Computed values

formula & space group & case & method & cell volume per atom [A^3/atom] & measured \\
\hline
monoclinic IrPdGeSi & No. 6 & -1.2% biaxial strain in the (100) plane & MACE-MPA-0 (machine-learned potential) & 15.2 & - \\
rhombohedral Sc$_{3}$AlN$_{4}$ & No. 166 & - & GGA-PBEsol & 10.4 & - \\
rhombohedral CdHgSTe & No. 160 & -1.5% biaxial strain in the (0001) plane & PET-OMAD-S (machine-learned potential) & 29.1 & - \\
tetragonal ZrGeO$_{4}$ & No. 115 & - & GGA-PBE & 11.0 & ZrGeO4 (I41/a): volume = 10.41 Å³/atom (diffraction) \\
orthorhombic TiNb$_{7}$N$_{8}$ & No. 47 & - & MACE-MPA-0 (machine-learned potential) & 10.8 & - \\
monoclinic SnPtS$_{4}$ & No. 10 & - & PBE+D3(BJ) & 20.0 & - \\
tetragonal Ca$_{2}$ZnN$_{2}$ & No. 139 & +0.8% biaxial strain in the (001) plane & GGA-PBE & 16.5 & unstrained Ca2ZnN2 (I4/mmm): volume = 16.26 Å³/atom (diffraction) \\
tetragonal Cs$_{6}$CoZnCl$_{10}$ & No. 121 & at 4.5 GPa & MACE-MPA-0 (machine-learned potential) & 29.3 & - \\
orthorhombic GaAlNSb & No. 25 & - & GGA-PBEsol & 18.2 & - \\
rhombohedral Hg$_{2}$NF & No. 160 & - & PBE+D3(BJ) & 19.8 & - \\
orthorhombic BAl$_{3}$Sb$_{4}$ & No. 25 & - & r²SCAN & 26.8 & - \\
cubic VN & No. 225 & at 9 GPa & GGA-PBEsol & 8.3 & VN (Fm-3m) at ambient pressure: volume = 8.77 Å³/atom (diffraction) \\
hexagonal AlB$_{3}$N$_{4}$ & No. 187 & - & LDA & 10.4 & - \\
trigonal InGa$_{3}$Al$_{2}$Sb$_{6}$ & No. 156 & - & PET-OMAD-S (machine-learned potential) & 29.7 & - \\
CoPdTe4 & P2/m & -2.4% biaxial strain in the (001) plane & LDA & 21.6 & - \\
51R-SiC & - & +0.75% uniaxial strain along [0001] & MACE-MPA-0 (machine-learned potential) & 10.6 & unstrained SiC (51-layer polytype, R3m): volume = 10.34 Å³/atom (diffraction) \\